Calculated properties

| Formula | Symmetry | Case | Method | V/N [A^3/atom] | observed |
|---|---|---|---|---|---|
| SnHgPb$_2$Te$_4$ | P2/m | - | WC | 32 | - |
| Al$_5$TaTi$_4$ | P4/mmm | +0.8% biaxial strain in the (001) plane | MACE-MPA-0 (machine-learned potential) | 16 | - |
| AuAsSe | P2$_1$/m | at 3 GPa | r2SCAN | 20 | - |
| SnAg$_3$ | Imm2 | - | r2SCAN | 19 | SnAg3 (Pmmn): volume 18.49 Å³/atom (diffraction) |
| HfGa$_2$MgO$_6$ | R3 | +3% uniaxial strain along [0001] | HSE06 | 11 | - |
| AlGa$_2$Sb$_2$P | Imm2 | - | SCAN+rVV10 | 26 | - |
| Ga$_2$CoO$_6$ | Pnnm | spins alternating (001) planes | r2SCAN | 10 | - |
| Fe$_2$K$_6$O$_5$ | Cm | -0.8% uniaxial strain along [001] | PBEsol | 19 | - |
| Cu$_2$Rh$_6$Ca$_3$Ba | R3m | -3.6% uniaxial strain along [0001] | r2SCAN | 18 | - |
| scheelite-type MoSrO$_4$ | - | at 4 GPa | HSE06 | 14 | MoSrO4 (I41/a) at ambient pressure: volume 14.64 Å³/atom (298 K, diffraction) |
| CuPdTi$_4$ | P4/mmm | - | PBEsol | 15 | - |
| RuAg | P4/mmm | - | PBEsol | 15 | - |